CaCr2Se4 (space group P2/m) was studied in r2SCAN meta-GGA, where its average volume per atom equals 22.9 Å³ per atom.

Within r2SCAN meta-GGA, Li2BaTe2 (space group I4/mmm) is found to have an average volume per atom of 28.7 Å³ per atom.

Ba2Sb2O7 (space group Imma) was studied in r2SCAN meta-GGA, where its average volume per atom equals 14.8 Å³ per atom.

Sc3GaO6 (space group R-3) was studied in r2SCAN meta-GGA, where its average volume per atom equals 11.4 Å³ per atom.

Within r2SCAN meta-GGA, ZrP2Se6 (space group R3) is found to have an average volume per atom of 29.1 Å³ per atom.

Mg2B2O5 (space group P-1) was studied in r2SCAN meta-GGA, where its average volume per atom equals 9.5 Å³ per atom. In experiments on Mg2B2O5 (P-1), the volume is 9.57 Å³/atom (diffraction).

La3BeCrS7 (space group P63) was studied in r2SCAN meta-GGA, where its average volume per atom equals 22.4 Å³ per atom.

Within r2SCAN meta-GGA, cubic strontium titanate (space group Pm-3m) is found to have an average volume per atom of 12.0 Å³ per atom. Experiment gives it a volume of 11.91 Å³/atom (diffraction).

Zn2TeSe (space group P-4m2) was studied in HSEsol, where its average volume per atom equals 25.1 Å³ per atom.

Within r2SCAN+rVV10, ordered In0.5Al0.5Sb (space group I-42d) is found to have an average volume per atom of 31.7 Å³ per atom.

Within r2SCAN+U, LaNiO2(O2) (space group P-1) is found to have an average volume per atom of 12.9 Å³ per atom.

Cr5(PO4)4 (space group P-1) was studied in HSE06 hybrid DFT, where its average volume per atom equals 12.0 Å³ per atom.